First-principles data

With HSE06, we obtain for SiC (space group P6_3) a calculated minimum direct energy gap of 3.38 eV. Experimentally, SiC (3C, F-43m) has a smallest direct gap of 6.0 eV (298 K).

Calculations on BaAs2N4 (space group I422) with HSE06 yield a calculated minimum direct energy gap of 4.01 eV, a calculated electronic band gap Eg with SOC included of 4.01 eV, a ρ of 4.76 g/cc and a formation energy with respect to competing phases of 483 meV per atom.

With derived from a search for surface states (r²SCAN), we obtain for MgBe3TeSe3 (space group Pmn2_1) (remark: may differ on a face or cut of like energy) a semilocal Eg(surface)/Eg(bulk) of 99 %.

With r²SCANh, we obtain for Mg2TiO3 (space group P-6m2) a calculated band gap Eg of 1.89 eV.

With r2SCAN, we obtain for a (111)-oriented Mg10Ni3O16 surface (space group Cm) (spin polarisation off) (remark: may be polar) a γ_surf of 1.28 J/m2.

Calculations on a (104)-oriented Hf2GeSi3 surface (space group Amm2) with r2SCAN yield a γ_surf of 1.47 J/m2.

With r2SCAN, we obtain for cubic Laves phase LaPt2 a B0 of 156 GPa.

Calculations on NaAg3Th2O6 (space group C2/m) with r2SCAN yield a magnetization M of 0.00 μB per atom.

With r2SCAN, we obtain for AcThB4C2 (space group R-3m) an average volume per atom of 13.2 A^3/atom.

With r2SCAN, we obtain for LaMo6Se4S4 (space group P1) a ΔEf of -1.01 eV per atom.

With r²SCAN0, we obtain for CaMg15SnSi7O32 (space group Cm) a magnetization M of 0.00 μB per atom.

With r2SCAN, we obtain for Ta5C4N (space group I4/m) a ρ of 14.54 g/cc, a formation energy with respect to competing phases of 46 meV per atom, a crystal binding energy relative to isolated atoms of 8.28 eV per atom and a Fermi-level density of states of 0.31 per eV per atom.

Calculations on Ga2S3 (space group Iba2) with DD-r²SCANH with spin-orbit coupling yield a calculated band gap Eg of 3.85 eV. As measured, Ga2S3 (Cc) has a band gap of 3.2 eV.

Calculations on Li8InO6 (space group R-3) with r2SCAN yield an elongation ratio of the Wulff shape of 1, an equilibrium morphology flatness of 1.22, a dominant facet family's share of the equilibrium crystal shape (ECS) area of 52 %, a mean specific surface energy of the Wulff polyhedron of 0.69 J/m2, a nanoparticle formation energy (size 5 nm) of -1.802 eV per atom and an equilibrium morphology sphericity of 0.90.

Calculations on LaWB4 (space group Pbam) with HSE06 yield a calculated band gap Eg of 0.42 eV.

Calculations on Cs4Co2Mo2N7 (space group P-1) with r2SCAN yield a magnetization M of 0.00 μB per atom.

Calculations on MgZnHfS4 (space group P4_122) with r²SCAN+rVV10 yield a ρ of 4.66 g/cc, a formation energy with respect to competing phases of 31 meV per atom and a crystal binding energy relative to isolated atoms of 4.72 eV per atom.

Calculations on Zr6Pb2C5 (space group P-3m1) with r2SCAN yield a ρ of 8.05 g/cc, a formation energy with respect to competing phases of 44 meV per atom, a crystal binding energy relative to isolated atoms of 6.82 eV per atom and a Fermi-level density of states of 0.26 per eV per atom.

Calculations on K24Ir8O33 (space group Fmm2) with r²SCANh yield an average volume per atom of 17.5 A^3/atom.

Calculations on V8O9 (space group P-1) with HSE06 yield an average volume per atom of 10.1 A^3/atom.

With r²SCAN+rVV10, we obtain for Li3TaSe4 (space group I-43m) a ΔEf of -1.19 eV per atom.

Calculations on SiAs (space group P63/mmc) with r2SCAN yield a calculated minimum direct energy gap of 2.04 eV and a calculated electronic band gap Eg with SOC included of 0.95 eV. Measurements on SiAs (C2/m) find a band gap of 1.45 eV (powder, diffuse reflectance).

With r2SCAN, we obtain for the (110) surface of Rh2InGa (space group P4/mmm) a γ_surf of 1.47 J/m2.

With r2SCAN, we obtain for Ir11Pt2CdSn12Bi2 (space group P-3m1) a magnetization M of 0.00 μB per atom.